Computed values

When HfNbC₂ [P4/mmm] is calculated with RPBE, the bulk modulus is 262 GPa. When WMoTe₄ [P6̄m2] is calculated with GW (G0W0@PBE), the calculated band gap is 1.0 eV. We ran r²SCAN on Nb₃Mo₃C₄ [P4mm] ((001) biaxial strain, ε = +1.6%) and found that its volume is 13 Å³ per atom. When Fe₃Pt₂Ni₃ [Pmmm] ((010) biaxial strain, ε = +1%) is calculated with EAM (force field), the energy relative to the unstrained cell is 0.821 meV/atom and the mean in-plane stress, positive in tension is 1.073 GPa. When BiNbO4 [Pnna] is calculated with HSE, the calculated smallest direct gap is 4.460 eV. Experimentally, BiNbO4 (P-1) has an optical gap of 3.36 eV (at an unstated temperature, by diffuse reflectance, on a polycrystal). We ran DFT-LDA on a sheet of CoTiO2Br2 and found that its calculated band gap is 0.0 eV. We ran r²SCAN on Ta₂Al₃C₄ [P6₃/mmc] and found that its energy of formation is -0.4 eV per atom. We ran GGA-PBE on Mg2CdZnSe4 [Pm] (-2% uniaxial strain along [100]) (remark: without LO-TO splitting) and found that its top optical phonon is 283 cm⁻¹. We ran GGA-PBEsol on Ta₂MoN₃ [P6̄m2] and found that its density is 13.27 g/cm³, its mean distance to the nearest neighbour is 2.197 Å, its lattice constant a is 2.910 Å, its lattice constant c is 8.531 Å and its mean distance from the Ta site to its 6 nearest neighbours is 2.206 Å. We ran RPBE on a two-dimensional (2D) nanosheet of ZrMoS₄ (+1% in-plane biaxial strain) and found that its calculated band gap is 0.0 eV. We ran SevenNet-0 (machine-learned potential) on SnSi₂Ge₃ [Imm2] (+1% axial strain in the [001] direction) and found that its volume is 24 Å³ per atom. We ran GGA-PBE on HfZrO₄ [Pc] ((001) biaxial strain, ε = -3%) and found that its calculated band gap is 4.1 eV.